Computed values

Al₃As₂Sb (I4̄m2, tetragonal), -2% biaxial strain in the (001) plane by r2SCAN -> cell volume per atom 24.4 Å³ per atom
ZrSn3S8 (R-3m) by r2SCAN+D3(BJ)-ATM -> cell volume per atom 23.4 Å³ per atom
CdZnTe₂ (P3m1, trigonal), at 6 GPa by Stillinger-Weber (force field) -> cell volume per atom 28.0 Å³ per atom
2H-WS2 (P63/mmc) by rev-vdW-DF2 -> cell volume per atom 18.0 Å³ per atom; vs measured: volume = 17.68 Å³/atom (diffraction)